Calculated properties

We ran PBEsol+U+V on BaMn$_2$P$_2$ (space group I4/mmm) (element: Mn) and found that its average linear-response Hubbard U is 5.65 eV, its metal–ligand Hubbard ⟨V⟩ (LR) is 0.36 eV and its d-state share of the valence band edge calculated with PBEsol+U+V is 27 %.

When MnAsO4 (space group C2/c) (transition: Curie) is calculated with r2SCAN fit to orders, the paramagnetic Curie temperature θ$_p$ by total-energy mapping of magnetic orders is 33 K, the magnon bandwidth W from a fit to the energies of magnetic configurations is 8 meV and the spin wave stiffness coefficient from exchange constants fitted to spin configurations is 13 meV Å².

We ran r2SCAN+D4 on Mo$_3$SbTe$_5$ (space group P$\bar{3}$m1) and found that its ρ$_{calc}$ is 7.45 g cm⁻³, its formation energy with respect to competing phases is 413 meV per atom and its density of states at the Fermi level is 0.56 per eV per atom.

When CaMoO$_3$ (space group R$\bar{3}$c) (double counting: following, kelvin: 600) is calculated with PBEsol+DMFT at 600 K, the minimum of the magnetic-ion character at the VBM and at the CBM (DMFT, 0 if gapless or if the gap is set by a wide band) is 0.0 %.

When mercuric telluride (HgTe) (space group F$\bar{4}$3m) is calculated with r2SCAN+rVV10, the ρ$_{calc}$ is 7.84 g cm⁻³, the formation energy with respect to competing phases is -157 meV per atom, the energy of cohesion is 1.78 eV atom⁻¹ and the density of states at the Fermi level is 0.00 per eV per atom. Measurements on HgTe (F-43m) find a density of 8.079 g/cm³ (single crystal, 290 K) and a cohesive energy of 71.7 kcal/mol.

We ran PBE on CuVO3 (space group C2/c) and found that its ΔE$_f$ is -1.67 eV atom⁻¹.

When Zn2(OH)4·5H2O (space group P1) is calculated with r2SCAN+rVV10, the ρ$_{calc}$ is 2.44 g cm⁻³, the formation energy with respect to competing phases is 27 meV per atom and the energy of cohesion is 3.60 eV atom⁻¹.

When BiRuI (space group P21/m) is calculated with HSE06, the calculated lowest direct bandgap is 0.39 eV.

We ran PBE on Cs$_3$Au$_5$Zn (space group P4/mmm) (no spin) and found that its ρ$_{calc}$ is 5.94 g cm⁻³, its energy of cohesion is 2.23 eV atom⁻¹ and its density of states at the Fermi level is 0.15 per eV per atom.

We ran r2SCAN on Sc3CoNi2Sb3 (space group I-4m2) and found that its ΔE$_f$ is -0.87 eV atom⁻¹.

We ran r2SCAN on Mn4FeIr (space group P4/nmm) and found that its net magnetization is 0.99 μB per atom.

When Fe$_3$OsN$_4$ (space group I$\bar{4}$2m) is calculated with r2SCAN, the volume is 11.5 Å3/atom.

We ran r2SCAN+U on NaTi$_2$O$_4$ (space group P2$_1$/m) and found that its ΔE$_f$ is -2.98 eV atom⁻¹.

We ran r2SCAN+U on LiNiCrO$_4$ (space group Imma) and found that its ΔE$_f$ is -1.77 eV atom⁻¹.

When TiO2 (space group Im-3m) is calculated with PBE, the calculated bandgap energy is 3.31 eV. Experimentally, TiO2 (phase not stated) has a band gap of 3.05 eV (above 800 K).

We ran r2SCAN on CsBePO4 (space group F-43m) and found that its ρ$_{calc}$ is 3.94 g cm⁻³, its formation energy with respect to competing phases is 76 meV per atom and its energy of cohesion is 5.37 eV atom⁻¹.

We ran a relaxation time of 10 fs in r2SCAN with spin-orbit coupling on LiCaBi (space group P$\bar{6}$2m) (temperature: 300, doping: 20) and found that its (S²σ)_max for electron doping (CRTA, τ = 10 fs, T = 300 K) is 3.9 μW/(cm K²) and its power factor S²σ at optimal hole doping at 300 K for a relaxation time of 10 fs is 3.8 μW/(cm K²).

When RbTlS (space group P6$_3$/mmc) is calculated with HSEsol, the calculated lowest direct bandgap is 2.38 eV and the ρ$_{calc}$ is 6.14 g cm⁻³.

When potassium trichlorocuprate(II) (KCuCl$_3$) (space group P2$_1$/c) is calculated with PBE, the maximum atomic magnetic moment μ$_{max}$ is 0.47 μ_B, the saturation magnetization is 0.00 T and the lowest energy among non-FM spin configurations, referenced to FM is -21 meV per magnetic atom.

We ran PBE on TiNbCSe (space group P$\bar{3}$m1) and found that its volume is 14.2 Å3/atom.

When Pb3Hg2Br6 (space group C2/m) is calculated with r2SCAN+rVV10, the ΔE$_f$ is -0.80 eV atom⁻¹.

We ran PBE on SrZn$_2$Sb$_2$ (space group P$\bar{3}$m1) and found that its ΔE$_f$ is -0.49 eV atom⁻¹.

We ran r2SCAN on Be18Al2SiC11 (space group P-3m1) and found that its net magnetization is 0.00 μB per atom.

We ran PBE on Pu$_2$PTe (space group R$\bar{3}$m) and found that its ΔE$_f$ is -1.16 eV atom⁻¹.

We ran r2SCAN+rVV10 on Lu$_2$Mn$_2$Se$_5$ (space group C2/m) and found that its maximum atomic magnetic moment μ$_{max}$ is 4.19 μ_B, its saturation magnetization is 0.00 T and its lowest energy among non-FM spin configurations, referenced to FM is -143 meV per magnetic atom.

We ran PBE linear response on CaMnCoGe2 (space group P4/mmm) (transition: Néel) and found that its Weiss constant θ from linear-response J$_{ij}$ is 539 K.

When ZrMnFe$_4$ (space group F$\bar{4}$3m) is calculated with r2SCAN, the maximum atomic magnetic moment μ$_{max}$ is 3.71 μ_B, the saturation magnetization is 1.70 T, the unsigned degree of spin polarisation at E$_F$ is 60 % and the lowest energy among non-FM spin configurations, referenced to FM is 130 meV per magnetic atom.

When CaOsSiO5 (space group C2/c) is calculated with r2SCAN, the maximum atomic magnetic moment μ$_{max}$ is 0.65 μ_B, the saturation magnetization is 0.00 T and the lowest energy among non-FM spin configurations, referenced to FM is -119.6 meV per magnetic atom.

When CsYZnTe$_3$ (space group Cmcm) is calculated with HSE06, the calculated bandgap energy is 2.19 eV.

When Ag$_2$SiP$_2$ (space group I$\bar{4}$2d) is calculated with HSE06, the calculated bandgap energy is 0.63 eV.

When CsCl-type TiRe is calculated with PBE, the ΔE$_f$ is -0.38 eV atom⁻¹.

We ran r2SCAN+rVV10 on bismuth telluride iodide (BiTeI) (space group C2/m) and found that its ΔE$_f$ is -0.38 eV atom⁻¹. When BiTeI (P3m1) is measured, the formation enthalpy is -82.58 kJ/mol, or -0.2853 eV/atom (298 K, EMF data of Aliev and Babanly 2008).